Formula & Symmetry & Case & Functional & Remark & Result & experiment \\
\hline
Bi2O2Te & I4/mmm & +0.8% biaxial strain in the (001) plane & MACE-MPA-0 (machine-learned potential) & - & lowest optical phonon at the zone centre (negative if imaginary) 22.12 cm⁻¹ & - \\
Zn2CdSe3 & P3m1 & at 3 GPa & HSE06 & - & computed smallest direct gap 1.925 eV & - \\
AlMoTi2 & P4/mmm & - & r2SCAN & - & volume 16.1 Å³ per atom & - \\
ZnCu2Cl4 & I-42m & - & r2SCAN & - & volume 21.6 Å³ per atom & - \\
VHfSc2O & P4/mmm & - & PBEsol & not the ground state & lowest optical phonon at the zone centre (negative if imaginary) 117.2 cm⁻¹ & - \\
Ba2CrSbO6 & Fm-3m & +0.75% biaxial strain in the (111) plane & PBE0 & without LO-TO splitting & top optical phonon 753 cm⁻¹ & - \\
Ba2CN2Cl2 & C2/m & - & r2SCAN & - & energy of formation -1.85 eV per atom & - \\
VLuS4 & C2/c & on the lattice of LuNbS4 & PBEsol & - & density of states within about 0.4 eV of the Fermi level 0.302 states/eV per atom & - \\
ZrSb2O6F2 & P-3m1 & - & r²SCAN+D3(BJ) & - & mean electron mass 0.50 electron masses & - \\
LiK3O2 & Ibam & - & r2SCAN & - & volume 19.6 Å³ per atom & - \\
CuSr2LiSb2 & P-6m2 & - & PET-MAD-S 1.6 (machine-learned potential) & - & shear modulus (Hill average) 31.20 GPa; Young's modulus (Hill average) 74.56 GPa; elastic constant C11 95.38 GPa; elastic constant C12 20.56 GPa; elastic constant C13 21.68 GPa; elastic constant C33 57.38 GPa & - \\
BiIn2Te & R-3m & - & PBEsol & without LO-TO splitting & top optical phonon 113 cm⁻¹ & - \\
Sn6Zr & Fm-3m & - & AM05 & - & energy of formation -0.12 eV per atom & - \\
rock-salt CdS & - & - & PBEsol & - & volume 19.7 Å³ per atom & CdS (F-43m): volume = 24.81 Å³/atom (diffraction) \\
GaCdAsS & R3m & - & r2SCAN & without LO-TO splitting & top optical phonon 315 cm⁻¹ & - \\
Zn3MgTeS2Se & Amm2 & - & r²SCAN+rVV10 & - & volume 23.0 Å³ per atom & - \\
Be5MgS2Te4 & P3m1 & -1.5% uniaxial strain along [0001] & CHGNet 0.3.0+D3(BJ) (machine-learned potential) & - & lowest optical phonon at the zone centre (negative if imaginary) 14.38 cm⁻¹ & - \\
CuBaO2 & Cmcm & - & MACE-MPA-0 (machine-learned potential) & without LO-TO splitting & top optical phonon 529 cm⁻¹ & - \\
ZrHfN & Cmmm & - & r2SCAN & - & density of states within about 0.2 eV of the Fermi level 0.409 states/eV per atom; Drude plasma energy (mean over directions) 4.061 eV; resistivity times mean free path, ρλ (mean over directions) 15.07 10⁻¹⁶ Ω m² & - \\
L12 Ni3Pt & Pm-3m & -2% biaxial strain in the (110) plane & MEAM (force field) & - & energy relative to the unstrained cell 11.19 meV/atom; mean in-plane stress, positive in tension -7.589 GPa & - \\
CdLi2GeSe2Te2 & Fmm2 & -1% biaxial strain in the (010) plane & r2SCAN & without LO-TO splitting & top optical phonon 374 cm⁻¹ & - \\
SnPbBa2Se3S & Pm & - & PBEsol & - & lowest optical phonon at the zone centre (negative if imaginary) 33.63 cm⁻¹ & - \\
Pd4Se & P-42_1c & +3.6% uniaxial strain along [001] & PBEsol & without LO-TO splitting & top optical phonon 231 cm⁻¹ & - \\
MnS & I-4m2 & - & r2SCAN & - & largest spin moment on one atom 4.268 μB & MnS (α, Fm-3m): ordered moment = 5 μB (for Mn, low temperature, neutron diffraction) \\